First-principles data

crystal  symmetry  case  method  remark  result  observed
Pb4TeSe3  C2/m, no. 12  -  DFT-PBEsol  -  computed E_gap 0.0 eV  -
CaMnFeSi2  I-4m2, no. 119  (1 0 0) surface, t_film = 5.8 Å  DFT-r2SCAN  -  workfunction 3.9 eV  -
BaHg2  Imma, no. 74  neutral Hg monovacancy, 24-site supercell, μ_Ba at the Ba-rich limit  PET-OMat-S (machine-learned potential)  -  defect formation energy 0.0 eV  -
YCu4Zn2  I4/mmm, no. 139  (1 0 0) surface, t_film = 12.7 Å  HISS  -  workfunction 4.0 eV  -
WAgCu  -  (100) film, about 11 Å thick, with Ru for the outermost Ag  DFT-PBEsol  -  near-Fermi-level density of states (DOS, window half-width ≈ 0.2 eV) 0.690 states/eV per atom  -
TiCo2Sn  P4/mmm, no. 123  -  DFT (LDA)  doubtful: it includes the strain energy of another functional's geometry  enthalpy of formation -0.3 eV atom⁻¹  TiCo2Sn (Fm-3m): formation enthalpy -154 kJ/mol (powder, 298 K, high-temperature direct synthesis calorimetry)
Ba2Ti2O5  P4/mmm, no. 123  neutral Ba monovacancy (8-fold site), 36-atom simulation cell  DFT-HSE06  -  near-Fermi-level density of states (DOS, window half-width ≈ 0.4 eV) 0.284 states/eV per atom  -
Au2CuSn4  C2/m  neutral Sn vacancy (5-fold site), 28-atom cell  DFT-PBEsol  -  near-Fermi-level density of states (DOS, window half-width ≈ 0.4 eV) 0.398 states/eV per atom  -
LaRhC2  P41, no. 76  neutral Rh self-interstitial, 32-atom cell, chemical potentials of the pure elements  PET-MAD-S 1.6 (machine-learned potential)  -  defect formation energy 1.5 eV  -
Pb2CdO2Cl2  C2/m, no. 12  -  rev-vdW-DF2  -  computed E_gap 2.3 eV  -
Ta4FePt  P4/mcc, no. 124  (1 0 1) surface, t_film = 3.9 Å  DFT-r2SCAN  -  mean nearest-neighbour (NN) spacing 2.423 Å; height difference between the highest and lowest nuclei in the film 2.299 Å; shortest interatomic distance 2.255 Å  -
La4Sn2O  P21/m, no. 11  neutral O monovacancy, 28-atom cell, chemical potentials of the pure elements  DFT-PBEsol  -  defect formation energy 5.9 eV  -
TaSn4S7Se3  P3m1  neutral S interstitial, 45-atom cell  DFT (LDA)  -  near-Fermi-level density of states (DOS, window half-width ≈ 0.4 eV) 0.188 states/eV per atom  -
YMn2Ga2C  P4/mmm, no. 123  neutral Y self-interstitial, 24-atom simulation cell  DFT-r2SCAN  -  maximum change in position of a host atom 1.126 Å  -
Rh2CuGe  Fm-3m  -  DFT-HSE06  -  near-Fermi-level density of states (DOS, window half-width ≈ 0.4 eV) 0.266 states/eV per atom  -
In7GaSe6S2  P1, no. 1  neutral In monovacancy (site 4 of 7), 32-atom cell, chemical potentials of the pure elements  DFT (LDA)  doubtful: it includes the strain energy of another functional's geometry  defect formation energy 2.4 eV  -
Ca6TiO8  Fm-3m, no. 225  N-on-O substitution (5-fold site), N doping level: 12.5%  r2SCAN+SOC  -  M_tot per cell 1 Bohr magnetons; largest single-site spin moment (m_max) 0.515 Bohr magnetons; maximum absolute local orbital moment 0.000 Bohr magnetons  -
YInI6  C2, no. 5  freestanding sheet, 3 ML  r2SCAN+D3(BJ)  -  cleavage energy 0.2 J m⁻²  -
W3MoS3Te5  P1, no. 1  neutral W monovacancy (site 1 of 3), 24-atom cell, chemical potentials of the pure elements  rev-vdW-DF2  doubtful: it includes the strain energy of another functional's geometry  defect formation energy 2.4 eV  -
Pd9Ni2Te  P4/mmm, no. 123  neutral Pd-on-Ni antisite, 24-atom cell, chemical potentials of the pure elements  DFT-PBEsol  -  defect formation energy -0.2 eV  -
Ag5SnSe6  C2/m, no. 12  (0 1 0) surface, t_film = 17.3 Å  DFT-PBEsol  -  near-Fermi-level density of states (DOS, window half-width ≈ 0.2 eV) 0.471 states/eV per atom  -
La2AlGa  Cmcm, no. 63  -  HSE12s  -  computed E_gap 0.0 eV  -
cristobalite SiO2  P41212, no. 92  Pd-on-Si substitution, site fraction 1/8  DFT-HSE06  -  ΔE_sub 11.1 eV  -
B11 TiAg  P4/nmm, no. 129  Sb-on-Ti substitution, site fraction 1/16  DFT-PBEsol  -  near-Fermi-level density of states (DOS, window half-width ≈ 0.4 eV) 0.619 states/eV per atom  -